When GeBi2Te4 in R3m (R3m order with 30% unlike pairs) is calculated with GFN1-xTB (tight binding), the average volume per atom is 28.3 A^3/atom. When GeBi2Te4 (R-3m) is measured, the volume is 29.61 Å³/atom (diffraction). When CuRhMnHf in P-42m, no. 111 is calculated with PBEsol, the average volume per atom is 14.7 A^3/atom. When ZrCuP2 in P4/nmm, no. 129 is calculated with LDA, the average volume per atom is 14.3 A^3/atom. When RuPrBa2O6 in I4/mmm, no. 139 is calculated with MACE-MPA-0 (machine-learned potential), the average volume per atom is 16.0 A^3/atom. When CuGe4Se3Te2 in I4mm, no. 107 is calculated with PBEsol, the average volume per atom is 22.1 A^3/atom. When Ti5WMn4 in P4/mmm (at 4 GPa) is calculated with PBEsol, the average volume per atom is 13.0 A^3/atom. We ran PBEsol on AgScSi in P-62m, no. 189 and found that its average volume per atom is 17.2 A^3/atom. When pyrite-type SiN2 (uniaxial strain ε = -1.2% along [001]) is calculated with PBEsol, the average volume per atom is 7.2 A^3/atom. When pyrite-type PtN2 (-1.5% biaxial strain parallel to (111)) is calculated with r2SCAN+rVV10, the average volume per atom is 9.2 A^3/atom. When TiCaGeO5 in C2/c, no. 15 is calculated with r2SCAN, the average volume per atom is 12.2 A^3/atom. When Ga3AuCa in I4mm, no. 107 is calculated with PBEsol, the average volume per atom is 19.5 A^3/atom. We ran PBEsol on ordered NaTa0.5Nb0.5O3 in R3, no. 146 and found that its average volume per atom is 11.9 A^3/atom. When HfTe2 in P63mc is calculated with r2SCAN+D3(BJ) (remark: doubtful), the average volume per atom is 31.2 A^3/atom. We ran rVV10 on C11H24Cl6Tl2Te2 in P-1, no. 2 and found that its average volume per atom is 13.5 A^3/atom. When V2Nb5 in R-3m, no. 166 is calculated with r2SCAN, the average volume per atom is 16.7 A^3/atom. We ran r2SCAN+D3(BJ) on PtTiZr2Se8 in P2/m, no. 10 (at 2 gigapascals) and found that its average volume per atom is 22.4 A^3/atom.